MgRhCuSn (space group F4̄3m); DFT-LDA; calculated band gap E_g: 0.00 eV
SrMgPtGa₂ (space group Imm2); HSE03; calculated band gap E_g: 0.00 eV
Pd2Ni3GeSi3 (space group Amm2); vdW-DF3-opt2; calculated band gap E_g: 0.00 eV
EuPd3, (111) film, about 7 Å thick; HSE06 hybrid DFT; calculated band gap E_g: 0.00 eV
CdHgTe₂ (space group P2₁/c), sheet, 1 layer; GAM; calculated band gap E_g: 1.29 eV
Ti₂Rh₃Cu (space group P3̄m1), (101̄0) surface plane, 3.7 Å film; r2SCAN+SOC; calculated band gap E_g: 0.00 eV
Pd₆BC (space group P312); HSE06 hybrid DFT; calculated band gap E_g: 0.00 eV
Hf5Rh4Cu (space group P4/mmm), (110) surface, 6.9 Å film; optB88-vdW; calculated band gap E_g: 0.00 eV
α-Li₂O, (110) surface plane, 8.1 Å film; HSE06 hybrid DFT; calculated band gap E_g: 4.71 eV; vs measured: bulk Li2O (Fm-3m): band gap = 8.0 eV
WCoPt2 (space group I4/mmm), (100) surface, 3.8 Å film; r2SCAN meta-GGA; calculated band gap E_g: 0.00 eV
V₃WCr (space group C2/m), (001) surface plane, 11.7 Å film; DFT (PBEsol); calculated band gap E_g: 0.00 eV
Sc₃GeS₂ (space group Immm), (001) surface plane, 5.6 Å film; DFT (PBEsol); calculated band gap E_g: 0.00 eV
Zn₂CdO₃ (space group Cmc2₁); GLLB-SC; calculated band gap E_g: 1.61 eV
ScAgGa, (100) film, about 9 Å thick ({11-20} on the underlying hexagonal axes), with Mg for the outermost Ag; HSE03; calculated band gap E_g: 0.00 eV
RbHgBr₃ (space group C2/m), (001) surface plane, 10.2 Å film; DFT-LDA; calculated band gap E_g: 2.68 eV
InGa2P2Sb (space group Imm2), (100) surface, 8.1 Å film; HSEsol; calculated band gap E_g: 1.35 eV
TiTaAl₄ (space group Cmcm), (010) surface plane, 6.1 Å film; HSE06 hybrid DFT; calculated band gap E_g: 0.00 eV
CaLa2Ni4Ga2 (space group C2/m), (010) surface, 6.2 Å film; DFT (PBEsol); calculated band gap E_g: 0.00 eV
Nb₂Au (space group Fmmm); r2SCAN meta-GGA; calculated band gap E_g: 0.00 eV
RbAgH₂Br₄ (space group I222), (010) surface plane, 4.0 Å film; GW (G₀W₀@PBEsol); calculated band gap E_g: 6.52 eV
CoCu2 (space group P-6m2), (11-20) surface, 3.7 Å film; HSE06 hybrid DFT; calculated band gap E_g: 0.00 eV
YSc₂Al (space group P4mm), (110) surface plane, 9.4 Å film; r2SCAN meta-GGA; calculated band gap E_g: 0.00 eV
Sn₂PtS₆ (space group R3̄), sheet, 2 layers; sX-LDA; calculated band gap E_g: 2.38 eV
Li2BaCaP2 (space group P-3m1), (11-20) surface, 4.4 Å film; sX-LDA; calculated band gap E_g: 0.85 eV
CaSn4O9 (space group C2); HSE06 hybrid DFT; calculated band gap E_g: 3.57 eV
BaLaNi₂As₂ (space group P3̄m1), (112̄0) surface plane, 8.2 Å film; HSEsol; calculated band gap E_g: 0.00 eV
RbK₂I₃ (space group P3̄m1), (112̄0) surface plane, 12.6 Å film; r2SCAN meta-GGA; calculated band gap E_g: 4.11 eV
CaIrPtSi₂ (space group P4/nmm), (100) surface plane, 4.1 Å film; DFT (PBEsol); calculated band gap E_g: 0.00 eV
Li2MnTeO6 (space group C2), (100) surface, 7.1 Å film; HSE06 hybrid DFT; calculated band gap E_g: 2.79 eV
Ge₅S₂SeTe₂ (space group Cm), (010) surface plane, 4.0 Å film; DFT (PBEsol); calculated band gap E_g: 0.78 eV
Ta₃Nb₄Rh, (110) film, about 9 Å thick; DFT (PBEsol); calculated band gap E_g: 0.00 eV
BaPdMnGa (space group Cm); r2SCAN meta-GGA; calculated band gap E_g: 0.00 eV